First-principles data

We ran MACE-MPA-0 (machine-learned potential) on TaNbC2 in R-3m and found that its volume is 11 Å³ per atom.

We ran GFN1-xTB (tight binding) on NaAg₃I₄ in #215 and found that its volume is 37 Å³ per atom.

We ran MACE-MPA-0 (machine-learned potential) on In₅PAsSb₃ in #160 and found that its volume is 33 Å³ per atom.

We ran PBE on MgZnO₂ in #123 and found that its volume is 10 Å³ per atom.

We ran PET-OMat-S (machine-learned potential) on B1 TaC and found that its volume is 11 Å³ per atom. Measurements on it find a volume of 11.04 Å³/atom (diffraction).

We ran PBE on Ga₃Al₃AsP₂Sb₃ in #157 and found that its volume is 26 Å³ per atom.

When Cd₃Zn₃Se₃Te₂S in #8 is calculated with revPBE, the volume is 29 Å³ per atom.

When CaCo₂As₂ in #139 is calculated with MACE-MPA-0 (machine-learned potential), the volume is 17 Å³ per atom.

We ran PBEsol on Sr2TeSe in P4/mmm and found that its volume is 33 Å³ per atom.

When In₄AlAs₅ in #119 is calculated with PET-OMat-S+D3(BJ) (machine-learned potential), the volume is 27 Å³ per atom.

When HfZrNb₂O₈ in #121 is calculated with MACE-MPA-0 (machine-learned potential), the volume is 11 Å³ per atom.

When fcc Pt is calculated with PBEsol, the volume is 15 Å³ per atom. When it is measured, the volume is 15.08 Å³/atom (diffraction).

When Ti₃N₂ in #167 is calculated with PBEsol, the volume is 11 Å³ per atom.

We ran MACE-MPA-0 (machine-learned potential) on YScGa₂O₆ in #146 and found that its volume is 12 Å³ per atom.

We ran GFN1-xTB (tight binding) on AlP in #12 and found that its volume is 23 Å³ per atom.

We ran PET-OMAD-S (machine-learned potential) on zincite (ZnO) and found that its volume is 12 Å³ per atom. As measured, it has a volume of 11.90 Å³/atom (293 K, diffraction).

When PdNi in R-3m is calculated with LDA, the volume is 12 Å³ per atom.

When Au₂SbAsO₈ in #5 is calculated with PBE, the volume is 18 Å³ per atom.

When CsNC in #38 is calculated with r²SCAN+D4, the volume is 25 Å³ per atom.

When Ga₂PAs in #26 is calculated with GFN1-xTB (tight binding), the volume is 23 Å³ per atom.

We ran SevenNet-l3i5 (machine-learned potential) on ScInO₃ in #155 and found that its volume is 13 Å³ per atom.

We ran PBEsol on Ni2TlS2 in I4/mmm and found that its volume is 17 Å³ per atom. Measurements on it find a volume of 18.36 Å³/atom (diffraction).

We ran r2SCAN on SnSb₂S₂Te₂ in #166 and found that its volume is 27 Å³ per atom.

We ran PET-OMat-S (machine-learned potential) on Ag3Sn in Pmmn and found that its volume is 19 Å³ per atom. As measured, it has a volume of 18.49 Å³/atom (diffraction).